PET-OMAD-S (machine-learned potential) gives NbHfN2 (P-6m2) a volume of 10.9 Å³/atom. As measured, CsF (rocksalt, Fm-3m) at ambient pressure has a band gap of 9.9 eV. PBE predicts that rock-salt cesium fluoride (Fm-3m) (at 2 GPa) has a calculated band gap of 5.58 eV. Experiment gives TlKO2 (R-3m) a = 3.43, c = 18.3 Å (α-NaFeO2 type). PBEsol predicts that TlKO2 (R-3m) has a density of 7.361 g/cm³, a mean distance to the nearest neighbour of 2.416 Å, a lattice constant a of 3.445 Å, a lattice constant c of 18.14 Å and a mean distance from the K site to its 6 nearest neighbours of 2.700 Å. In the lab, OsO2 (P42/mnm) at ambient pressure shows a highest zone-centre phonon of 725 cm⁻¹ (single crystal, 295 K, Raman). PET-OMAD-S (machine-learned potential) gives OsO2 (osmium dioxide) (P42/mnm) (at 2.5 GPa) (remark: without LO-TO splitting) a highest zone-center phonon of 741 cm-1.